Calculated properties

Formula  Space group  Theory  Remark  ΔH_f [eV atom⁻¹]  experimental value
HfZrMo2O8  No. 10  r2SCAN  doubtful: it includes the strain energy of another functional's geometry  -2.8  -
TiNb6N7  No. 166  PBEsol  -  -1.3  -
PdIn  No. 166  PBE  -  -0.4  PdIn (Pm-3m): formation enthalpy -122.8 kJ/mol (powder, 320 K, liquid-tin solution calorimetry)
Cu2OSe  No. 5  LDA  -  -0.4  -
Ta2GeSi3  No. 38  r2SCAN  doubtful: it includes the strain energy of another functional's geometry  -0.3  -
Cd5SSe2Te2  No. 44  PET-MAD-S 1.6 (machine-learned potential)  -  -0.5  -
TiSi3O8  No. 71  r2SCAN  -  -3.0  -
YPtSn2  P4/mmm  MACE-MPA-0 (machine-learned potential)  -  -0.6  -
Al5PAs2Sb2  No. 8  PBE+D3(BJ)  doubtful: it includes the strain energy of another functional's geometry  -0.3  -
NbSn3Te8  P-6m2  r2SCAN+D3(BJ)  doubtful: it includes the strain energy of another functional's geometry  -0.1  -
NaLiS2  No. 156  TPSS  doubtful: it includes the strain energy of another functional's geometry  -0.9  -
ZrHf2MoSi8  No. 21  RPBE  doubtful: it includes the strain energy of another functional's geometry  -0.4  -
Sr2MnCoO6  P4/mmm  PBE  doubtful: it includes the strain energy of another functional's geometry  -2.2  -
Pb6S3Se2Te  No. 10  PET-OMat-S (machine-learned potential)  -  -0.5  -
Co3ZnN  No. 221  PBEsol  doubtful: it includes the strain energy of another functional's geometry  -0.1  -
GeSi3O8  No. 156  MACE-MPA-0 (machine-learned potential)  -  -2.6  -